Simulation summary

iron gallium boride Fe3GaB (#221), spins ferromagnetic / GGA-PBE / total magnetic moment per atom 0.9 Bohr magnetons per atom
FePtNi2 intermetallic (#47) / WC / total magnetic moment per atom 1.1 Bohr magnetons per atom
yttrium iron aluminum antimonide Y2Fe2AlSb (#38) / r²SCAN / total magnetic moment per atom 0.7 Bohr magnetons per atom
Ni3TeO6 (#146), -2% biaxial strain in the (0001) plane / SCAN / total magnetic moment per atom 0.2 Bohr magnetons per atom
GdMnCu4Pb intermetallic (#62) / PBE+U / total magnetic moment per atom 0.5 Bohr magnetons per atom
gamma′-TiCo3 / SCAN (remark: doubtful) / total magnetic moment per atom 0.7 Bohr magnetons per atom
NiPSe3 (#148) / HSE (remark: not the ground state) / total magnetic moment per atom 0.4 Bohr magnetons per atom
EuNi2Ge3 (I4/mmm) / PBE+U / total magnetic moment per atom 1.2 Bohr magnetons per atom
MnAu2 intermetallic (#139), -1.5% biaxial strain in the (001) plane / revPBE / total magnetic moment per atom 1.3 Bohr magnetons per atom [measured: unstrained MnAu2 (tetragonal, I4/mmm): saturation moment per atom = 1.13 μB (in a saturating field, field-induced ferromagnetic state, fields up to 300 kOe, pulsed-field magnetization)]
VMnZn6 intermetallic (#123), -2.4% biaxial strain in the (001) plane, other dimensions held / AM05 / total magnetic moment per atom 0.2 Bohr magnetons per atom
rubidium sodium iron oxide RbNaFeO2 (#15) / PBE+U / total magnetic moment per atom 0.0 Bohr magnetons per atom
Mn5Co3 intermetallic (#229) / WC (remark: doubtful) / total magnetic moment per atom 1.7 Bohr magnetons per atom
lithium manganese chloride Li2MnCl4 (#69) / GGA-PBE / total magnetic moment per atom 0.0 Bohr magnetons per atom
Ni2PdSn intermetallic (#216), on the lattice of Ni2CuSn / WC / total magnetic moment per atom 0.0 Bohr magnetons per atom
Cd2Mn2PAs (#99) / GGA-PBEsol / total magnetic moment per atom 0.0 Bohr magnetons per atom
LaVO3 (Pm-3m), at 2 GPa / HSE / total magnetic moment per atom 0.4 Bohr magnetons per atom
zirconium vanadium chloride ZrVCl6 (#225) / GGA-PBEsol (remark: not the ground state) / total magnetic moment per atom 0.4 Bohr magnetons per atom
trirutile-type NiTa2O6, spins ferromagnetic / revTPSS / total magnetic moment per atom 0.2 Bohr magnetons per atom
CdCr2S4 thiospinel, +1% biaxial strain in the (001) plane, other dimensions held / r²SCAN / total magnetic moment per atom 0.9 Bohr magnetons per atom [measured: unstrained CdCr2S4 (Fd-3m): saturation moment per atom = 0.8571 μB]
yttrium cobalt aluminum silicide Y2CoAl6Si4 (#166) / GGA-PBE / total magnetic moment per atom 0.0 Bohr magnetons per atom
rubidium manganese telluride RbMnTe2 (#119), +3% biaxial strain in the (001) plane / GGA-PBE / total magnetic moment per atom 1.0 Bohr magnetons per atom
Li4Fe4As3Bi (P4mm), -2.4% uniaxial strain along [001] / GGA-PBE / total magnetic moment per atom 0.1 Bohr magnetons per atom
hafnium vanadium platinum selenide HfVPtSe6 (#156), +2% biaxial strain in the (11-20) plane, other dimensions held / PBE+D3(BJ) / total magnetic moment per atom 0.1 Bohr magnetons per atom
La3Mn4Pb4 intermetallic (#121) / GGA-PBE / total magnetic moment per atom 0.0 Bohr magnetons per atom
L21 MnCo2Ga / PW91 / total magnetic moment per atom 1.0 Bohr magnetons per atom [measured: saturation moment per atom = 1.012 μB (L21 full Heusler (Cu2MnAl type), magnetometry)]
awaruite (FeNi3) / r²SCAN+rVV10 / total magnetic moment per atom 1.3 Bohr magnetons per atom [measured: saturation moment per atom = 1.22 μB (single crystal, 300 K, atomically ordered, volume magnetization)]
Eu3PBi (#187), on the lattice of Ba3PBi / r²SCAN / total magnetic moment per atom 4.2 Bohr magnetons per atom
FeCoPdMn intermetallic (#47) / GGA-PBE / total magnetic moment per atom 2.1 Bohr magnetons per atom
shandite-type Co3Sn2S2, spins ferromagnetic / GGA-PBE / total magnetic moment per atom 0.1 Bohr magnetons per atom [measured: Co3Sn2S2 (shandite, R-3m): saturation moment per atom = 0.13 μB]
cadmium cobalt fluoride CdCoF4 (#65), spins ferromagnetic / rSCAN / total magnetic moment per atom 0.5 Bohr magnetons per atom
SrCoSeO2 (#123), on the lattice of SrCoSO2 / GGA-PBE / total magnetic moment per atom 0.0 Bohr magnetons per atom
gadolinium rhenium boride GdRe2B2 (#70) / PBE+U / total magnetic moment per atom 1.4 Bohr magnetons per atom